According to optB88-vdW, TiTaPtAl5 [No. 123] has a near-Fermi-level density of states (DOS, window half-width ≈ 0.2 eV) of 0.759 states/eV per atom.
At the rSCAN level, Sc2SbBi [P63/mmc] (+0.5% biaxial strain in the (0001) plane) shows a computed electronic band gap of 0.0 eV.
At the DFT-r2SCAN level, CsNa2P [No. 166] (lattice parameters set to CsNa2As values) shows a computed E_g (direct) of 0.602 eV.
At the Stillinger-Weber (force field) level, Cd2HgZnSe2S2 [Pmm2] shows a bulk modulus B of 64 GPa.
At the r2SCAN+rVV10 level, Ag2ZnSnTe4 [No. 121] (remark: doubtful: it includes the strain energy of another functional's geometry) shows an enthalpy of formation of -0.2 eV atom⁻¹.
At the DFT-PBEsol level, Ir3NiSi2 [P-4m2] shows an enthalpy of formation of -0.5 eV atom⁻¹.
According to SCAN+rVV10, zinc-blende CdTe [F-43m] (+4.5% uniaxial strain along [110]) has an E_strained − E_unstrained of 6.719 meV atom⁻¹ and an applied uniaxial stress (σ > 0 for tension) of 1.703 GPa.
At the DFT-HSE06 level, AlZr2Sn [No. 139] shows a lowest Γ-point phonon frequency excluding acoustic modes (imaginary reported as negative) of 124.0 1/cm.
According to DFT-PBEsol, Mo4WRu [P4/mmm] has an enthalpy of formation of 0.1 eV atom⁻¹.
At the r2SCAN+rVV10 level, Cu2GeS3 [Imm2] (+1.2% uniaxial strain along [001]) shows a near-Fermi-level density of states (DOS, window half-width ≈ 0.2 eV) of 0.053 states/eV per atom, an E_strained − E_unstrained of 0.458 meV atom⁻¹ and an applied uniaxial stress (σ > 0 for tension) of 0.688 GPa.
According to DFT-PBEsol, MoPt2Au2 [No. 164] has a near-Fermi-level density of states (DOS, window half-width ≈ 0.2 eV) of 0.866 states/eV per atom, a G_VRH of 49.31 GPa, a Young's modulus (Voigt–Reuss–Hill average) of 137.7 GPa, an elastic stiffness coefficient c11 of 328.7 GPa, an elastic stiffness coefficient c12 of 233.6 GPa and an elastic stiffness coefficient c13 of 143.2 GPa.
At the optB86b-vdW level, beta-BaZn2As2 [No. 139] shows a cell volume per atom of 23 Å³/atom. Experimentally, BaZn2As2 (Pnma) has a volume of 23.19 Å³/atom (diffraction).